Simulation summary

* monoclinic PdPt4 [C2/m]: DFT-r2SCAN formation energy per atom -0.02 eV/atom
* Ti2NbCo3 [Amm2], at 2.5 GPa: DFT-PBEsol calculated electronic band gap 0.00 eV
* trigonal Ag3AlGa2S6 [P31c]: rSCAN (remark: doubtful: it includes the strain energy of another functional's geometry) relative energy taking the P31m atomic ordering with 67% unlike-species pairs as zero -0.060 meV atom⁻¹
* monoclinic Sr5N2Se2 [C2/m], -1.5% equibiaxial strain in (001): DFT-HSE06 calculated minimum direct energy gap 1.719 eV, directionally averaged hole effective mass (harmonic mean) 1.703 m_e, strain energy per atom 3.952 meV atom⁻¹, average in-plane stress (tensile positive) -1.581 GPa
* CdSiN2 [I-42d], +2.4% biaxial strain in the (001) plane, other dimensions held: PBEsol+D3(BJ) calculated minimum direct energy gap 2.146 eV
* monoclinic Ag2HfSe3 [C2/m]: PET-OMat-S (machine-learned potential) incompressibility 31 GPa
* hexagonal CuCoAl [P-62m], using the TiCoAl cell parameters: rMS-RPBEl D(E) averaged from about 0.2 eV below to about 0.2 eV above EF 0.527 states/eV per atom, spin polarization ratio near the Fermi energy -23.24 %, largest atomic spin magnetic moment 1.398 μB
* FeBi2 [I4/mcm], spins parallel: DFT-PBEsol a-axis lattice constant 6.885 Å, lattice constant c 5.614 Å, ρ_calc 11.82 g/cm3, nearest-neighbor distance averaged over all atoms 2.889 Å
* trigonal TiPt3S3Se5 [P3m1]: rVV10+SOC calculated electronic band gap 0.00 eV
* tetragonal CaPb2Se3 [I4/mmm], using the CaPb2S3 cell parameters: TASK calculated electronic band gap 1.55 eV
* monoclinic Ti2W5 [C2/m]: HSEsol+SOC calculated electronic band gap 0.00 eV
* monoclinic Mg2Cd8S6TeSe3 [Pm], at p = 6 GPa: DFT-PBEsol calculated minimum direct energy gap 0.845 eV
* orthorhombic LiMgLa2Ru2Si4 [C222], +3% equibiaxial strain in (001): vdW-DF2 calculated electronic band gap 0.00 eV
* La2BiScSe6 [Fm-3m], at 1 GPa: CHGNet 0.3.0 (machine-learned potential) atomic volume 28.3 Å³/atom
* monoclinic Na2ScCrO4 [P2/m]: HSE12s electron band mass 0.91 m_e
* orthorhombic Ba3SnS4 [Pmm2]: DFT-HSE06 calculated minimum direct energy gap 1.372 eV
* tetragonal lanthanum monoantimonide [P4/mmm]: DFT-r2SCAN lowest ω_opt(Γ) (< 0 if imaginary) 76.58 cm⁻¹
* orthorhombic C2H3P [Cmc21]: HSE12 calculated minimum direct energy gap 5.003 eV
* cubic Rh7Zn [Fm-3m]: DFT-PBEsol ρ_calc 12.12 g/cm3, nearest-neighbor distance averaged over all atoms 2.670 Å, a-axis lattice constant 7.552 Å, average distance from the Zn site to its 12 nearest neighbors 2.670 Å
* TaRu2Al2Ge [I4/mmm]: DFT-PBEsol incompressibility 204 GPa
* body-centered cubic elemental tantalum: r2SCAN+rVV10 calculated electronic band gap 0.00 eV [experiment: band gap = 0 eV (a metal, no gap)]
* C6H18AlCl3N2 [Pnma], +2% uniaxial strain along [100]: optB88-vdW calculated minimum direct energy gap 6.384 eV
* TaMoS2Se2, 2D slab, uniaxial strain εxx = +2%, x ∥ shortest lattice vector: DFT-r2SCAN D(E) averaged from about 0.2 eV below to about 0.2 eV above EF 0.427 states/eV per atom, strain energy per atom 4.323 meV atom⁻¹, σ2D (uniaxial, tensile positive) 2.102 N/m
* Ge3Si2C [P3m1], at 8 GPa: DFT-r2SCAN D(E) averaged from about 0.4 eV below to about 0.4 eV above EF 0.118 states/eV per atom